Calculated properties

| Compound | Symmetry | System | Theory | Calculated Eg [eV] | measured |
|---|---|---|---|---|---|
| SnSi2 | Imm2 | (010) facet, 18.6 Å thick hydrogen-passivated film | r2SCAN | 0.69 | - |
| Sn2S2TeSe | - | 2D form | r²SCAN+D3(BJ) | 0.00 | - |
| WS2 (tungsten(IV) sulfide) | P63/mmc | 2D form, 1L nanosheet | PBE | 1.97 | WS2 (2H, P63/mmc): optical gap = 1.99 eV (monolayer, film, photoluminescence) |
| Ga2NAs | R3m | (11-20) facet, t_film = 3.6 Å | LDA | 2.03 | - |
| sphalerite-type cadmium(II) telluride | - | - | HSE06@PBE | 1.50 | band gap = 1.49 eV (300 K) |
| B3 magnesium monoxide | - | (110) facet, t_film = 4.9 Å | PBE | 2.43 | bulk MgO (Fm-3m): band gap = 7.8 eV (direct) |
| Al3GaAs4 | P-43m | - | mBJ | 1.88 | Ga0.25Al0.75As (alloy, F-43m): band gap = 2.0 eV (300 K, indirect, Schottky barrier photoresponse) |
| wurtzite InP | P63mc | - | RPBE+D3 | 1.01 | InP (P63mc): band gap = 1.42 eV (nanostructure, 300 K, photoluminescence) |